Computed values

crystal & space group & system & functional & mean atomic volume [Å³ per atom] & expt. \\
\hline
tetragonal silver thiogallate & - & - & r²SCANh & 21.5 & volume = 21.15 Å³/atom (diffraction) \\
LaPtPO & C2/m & - & r²SCAN+rVV10 & 17.4 & - \\
Na4CdOF4 & P4/nmm & - & r²SCAN & 12.3 & - \\
ZrTa3Fe7Co & P3m1 & - & PBEsol & 12.7 & - \\
TaV2Al & Fm-3m & - & r²SCAN & 15.4 & - \\
CoPd5Ge3 & Amm2 & - & r²SCAN & 14.8 & - \\
Ga3S7 & Cc & - & r²SCAN+rVV10 & 23.3 & - \\
Cu4BeO5 & I-4m2 & - & r²SCAN+U & 9.9 & - \\
CdZn2CrN4 & I-4 & - & r²SCAN & 12.2 & - \\
In2F3 & C2/m & - & r²SCAN+rVV10 & 17.5 & - \\
SrCa2BiN3 & Cmm2 & - & r²SCAN & 25.4 & - \\
Mn3Fe4 & I4/mmm & - & r²SCAN & 12.6 & - \\
Ca2Y3Co5C5 & Pmmm & - & r²SCAN & 15.6 & - \\
Ti3Fe3N & Fd-3m & - & BEEF-vdW & 12.3 & - \\
SiO (silicon monoxide) & P2221 & - & r²SCAN & 15.7 & - \\
MgFeAg2 & I4/mmm & - & r²SCAN & 16.2 & - \\
Ca3SiSe5 & R3m & - & r²SCAN & 28.6 & - \\
Ba4ZrTi3(BO3)8 & R-3c & - & r²SCAN+rVV10 & 12.1 & - \\
RuInAs2 & Pm & - & r²SCAN+rVV10 & 19.1 & - \\
Co2B6O9F3(NO3) & P1 & - & r²SCAN+U+rVV10 & 9.9 & - \\
CuVO2 & R-3m & - & r²SCAN & 10.9 & - \\
Ga2O3 & Cmc21 & - & r²SCAN & 14.3 & Ga2O3 (C2/m): volume = 10.44 Å³/atom (273 K, diffraction) \\
CuSnO3 (copper(II) stannate) & P21 & - & r²SCAN+rVV10 & 11.2 & - \\
ZrSe3 (zirconium triselenide) & P21/m & - & r²SCAN+rVV10 & 24.1 & volume = 23.89 Å³/atom (diffraction) \\
CuFeO3 & R-3 & - & r²SCAN+U & 9.8 & - \\
Sr5GeP2 & I-4 & spin polarisation off & r²SCAN & 33.7 & - \\
Co2Ni & Fd-3m & - & r²SCAN & 11.3 & - \\
ZrVSbO7 & P21 & - & r²SCAN+rVV10 & 14.3 & - \\
Ra2BaWO6 & Fm-3m & - & r²SCAN & 17.7 & - \\
VNi6Al & Fm-3m & - & r²SCAN & 10.9 & - \\
ZnAl2SiO6 & Cmcm & - & r²SCAN & 9.4 & - \\
MgTaSbO6 & P3 & - & r²SCAN+rVV10 & 11.3 & - \\